Compound & Symmetry & Case & Method & Remark & Result & experimental value \\
\hline
TiAu$_2$Cu & P4/mmm, No. 123 & (110) surface, 4.2 Å film & DFT-PBEsol & - & density of states within about 0.2 eV of the Fermi level 0.770 states/eV per atom; spin polarisation near the Fermi level 30.57 % & - \\
thortveitite-type In$_2$Ge$_2$O$_7$ & C2/m, No. 12 & Au$_{In}$, 1 in 6 & DFT-PBEsol & - & computed gap between filled and empty levels 0.663 eV & - \\
La$_6$CN$_2$ & P-1, No. 2 & - & DFT-PBEsol & - & lattice constant a 3.637 Å; lattice constant b 7.677 Å; lattice constant c 8.997 Å; density 6.283 g/cm³; mean distance to the nearest neighbour 2.509 Å; shortest distance between two atoms 2.497 Å & - \\
Sr$_2$RhGa$_6$ & P-3m1, No. 164 & - & PET-MAD-S 1.6 (machine-learned potential) & - & volume 20.4 Å³/atom & - \\
AcMnOTe$_2$ & C2/m, No. 12 & neutral Ar$_{i}$, 30-atom cell & r²SCAN+rVV10 & not the ground state & density of states within about 0.4 eV of the Fermi level 0.211 states/eV per atom; spin polarisation near the Fermi level 49.19 %; net spin moment of the cell 24.62 μB; largest spin moment on one atom 4.098 μB & - \\
Y4AgSeS2 & P2/m & neutral Ag-on-Se antisite, 32-atom cell, from the pure elements & SOGGA11 & doubtful: it includes the strain energy of another functional's geometry & defect formation energy 3.64 eV & - \\
In4Ga2P3Sb3 & P1 & Ge substituting for In (site 2 of 2), 1 in 8 & DFT-PBEsol & - & computed gap between filled and empty levels 0.000 eV & - \\
Ca$_3$Cu$_4$Ga$_4$ & I-43m, No. 217 & (001) surface, 11.1 Å film & DFT (r2SCAN) & - & density of states within about 0.2 eV of the Fermi level 0.628 states/eV per atom & - \\
SrNbO$_3$ & I4/mcm, No. 140 & - & hybrid DFT (HSE06) & - & density of states within about 0.4 eV of the Fermi level 0.238 states/eV per atom & - \\
Cd3Hg2SeTe4 & R3m & - & PET-OMAD-S (machine-learned potential) & - & energy of formation -0.30 eV/atom & - \\
PtS2 & Pbca & sheet, 4 layers & hybrid DFT (HSE06) & - & computed band gap 2.21 eV & PtS2 (1T layered, P-3m1): band gap 1.03 eV (few layers, film, 3.8 nm, 77 K, STS) \\
MnAl$_3$ & - & (100) slab, about 9 Å thick, with Ga for the outermost Al & HISS & - & computed band gap 0.00 eV & - \\